Computed values

According to r²SCAN, PrMgCu2 (P63/mmc) has a formation energy of -0.1 eV/atom. According to r2SCAN+rVV10, TiBa2SiO6 (Cm, #8) has a formation energy of -3.3 eV/atom. According to r2SCAN+rVV10, Lu3LiSiS7 (P63, #173) has a formation energy of -1.9 eV/atom. According to r2SCAN+rVV10, tetragonal potassium trifluorochromate(II) has a formation energy of -2.9 eV/atom. According to r²SCAN, AlLi2F5 (Immm, #71) has a formation energy of -3.5 eV/atom. At the r²SCAN level, TlMgCa (P-62m, #189) shows a formation energy of -0.4 eV/atom. According to HSE06+D3, Li2Mg2Se3 (R-3m) has a formation energy of -1.5 eV/atom. According to r²SCAN, AgTlTe (Pnma, #62) has a formation energy of -0.3 eV/atom. In the lab, it shows a formation enthalpy of -63.59 kJ/mol, or -0.2197 eV/atom (298 K, EMF).